{"formula": "tetragonal HfGeSe", "sg": "P4/nmm, no. 129", "xc": "r²SCAN+rVV10, for the best-conducting or the mean polarisation", "lowest plasmon energy ħω_p (highest-conductivity or averaged polarization) [eV]": 20.40}
{"formula": "monoclinic Bi₂TiMoO₈", "sg": "C2, no. 5", "xc": "HSE06", "net magnetization [μB per atom]": 0.00}
{"formula": "orthorhombic MoPoTe₂", "sg": "Pmm2, no. 25", "xc": "r²SCAN+rVV10", "density [g/cm3]": 7.90, "formation energy ΔE_cp relative to the most competing phases [meV per atom]": 94, "cohesive energy (E_coh) [eV atom⁻¹]": 3.51, "DOS at the Fermi level [per eV per atom]": 0.32}
{"formula": "marcasite-type OsP₂", "case": "temperature: 300", "xc": "r²SCAN", "largest principal value of the r2SCAN BTE lattice thermal conductivity tensor at 300 K [W m⁻¹ K⁻¹]": 40.38, "r2SCAN-BTE orientationally averaged lattice thermal conductivity at 300 K in the isotopically pure limit [W m⁻¹ K⁻¹]": 39.79, "four-phonon contribution to the total scattering rate of heat-carrying phonons at 300 K (BTE, r2SCAN) [%]": 1, "thermal-conductivity-weighted median phonon mean free path at 300 K from r2SCAN BTE calculations [nm]": 172.7}
{"formula": "cubic Nb₆PtCu", "sg": "Pm3̄, no. 200", "xc": "r²SCAN", "net magnetization [μB per atom]": 0.00}
{"formula": "trigonal NaAl₂Ge₂", "sg": "P3̄m1, no. 164", "xc": "isotropic Eliashberg theory in PBEsol", "superconducting T_c within the isotropic approximation to Eliashberg theory [K]": 1.0}
{"formula": "H2O", "sg": "I41md", "experiment": "H2O (R-3): volume = 8.32 Å³/atom (diffraction)", "xc": "r²SCAN+D4", "V/N [Å³ per atom]": 10.0}
{"formula": "hexagonal ThAl₃", "sg": "P6₃/mmc, no. 194", "xc": "r²SCAN+rVV10", "current spin polarisation (positive for majority spin) [%]": 0.0, "RMS Fermi velocity v_F,rms [10⁵ m/s]": 5.61, "minimum plasma frequency over all directions [eV]": 4.28, "ρλ [10⁻¹⁶ Ω m²]": 14.0, "(ρλ)_min (best transport axis) [10⁻¹⁶ Ω m²]": 11.7, "resistivity scaling figure of merit ρ_0 × λ (worst axis) [10⁻¹⁶ Ω m²]": 15.6}
{"formula": "K2ZnF4", "sg": "I4/mmm", "xc": "HSE06, on the structure from r²SCAN", "high-frequency dielectric constant (HSE06)": 2.03}
{"formula": "hexagonal MgPdSb", "sg": "P6₃mc, no. 186", "xc": "r²SCAN", "net magnetization [μB per atom]": 0.00}
{"formula": "antiperovskite Fe3RhN", "sg": "Pm-3m", "xc": "r²SCAN", "RMS Fermi velocity v_F,rms [10⁵ m/s]": 2.82, "difference in squared plasma frequency (majority spin minus minority spin) [eV²]": -1.1}
{"formula": "trigonal CuScS₂", "sg": "P3m1, no. 156", "xc": "r²SCAN", "hydrostatic piezoelectric charge coefficient [pC/N]": 1.4, "lowest principal piezoelectric d coefficient (E ∥ polar axis) [pC/N]": 0.1, "maximum shear-mode piezoelectric charge coefficient [pC/N]": 9.1, "maximum thickness-shear electromechanical coupling coefficient k² [%]": 1.9}